DFT results

Crystal  Symmetry  expt.  Functional  Length of lattice vector a [Å]  c [Å]  D_calc [g cm⁻³]  Mean NN distance [Å]  Average layer spacing d_avg [Å]
Sb2Se2Te  R3m, no. 160  a = 4.112, c = 29.495 Å (diffraction)  rev-vdW-DF2  4.145  29.06  6.096  2.931  9.685